[SevenNet-l3i5 (machine-learned potential)] ordered Hf₀.₂₅Ti₀.₇₅Zn (I4/mmm) (remark: doubtful: it relaxed to a cell whose proportions differ from the given one's by over 8%): formation energy = -0.21 eV atom⁻¹
[SCAN+rVV10] TaSe2 (P63/mmc): atomic volume = 24.1 Å^3/atom [experiment: volume 21.58 Å³/atom (diffraction)]
[HSE06] Mo₃Nb₄Ta₂W₃ (I4/mmm): K0 = 249 GPa
[HSE06] Sr2Ru2NiIrAs4 (C222), -3.6% biaxial strain in the (010) plane: lowest q = 0 optical phonon frequency ν_opt (minus sign if imaginary) = 21.65 cm^-1